DFT results

compound, space group, case, method, remark, result, experiment
La2CrMoO8, C2, "+3% uniaxial strain along [001], other dimensions held", SevenNet-0 (machine-learned potential), -, lowest Γ-point phonon frequency excluding acoustic modes (imaginary reported as negative) 26.31 cm^-1, -
Pb4CdS5, R-3m, -, B1WC, -, theoretical minimum direct energy gap 1.015 eV, -
AlNiP, P4/nmm, -, optB86b-vdW, -, formation energy -0.5 eV per atom, -
In6NP2As3, P3m1, under biaxial strain of +2% in the (0001) plane, HSE06, -, theoretical electronic band gap 0.0 eV, -
boron selenide, Cmc21, -, PBEsol, without LO-TO splitting, highest Γ-point phonon frequency 630 cm^-1, -
ordered GaP0.4As0.6, R3m, constrained to the In5P2As3 lattice, HSE06, -, theoretical electronic band gap 0.0 eV, "unstrained GaP0.4As0.6 (alloy, F-43m): band gap = 1.91 eV (300 K)"
Pb2SnSTe2, P-3m1, -, EV93, -, directionally averaged hole effective mass (harmonic mean) 0.117 mₑ, -
InGaPAs, P3m1, -, PBEsol, -, mean atomic volume 24 A^3/atom, -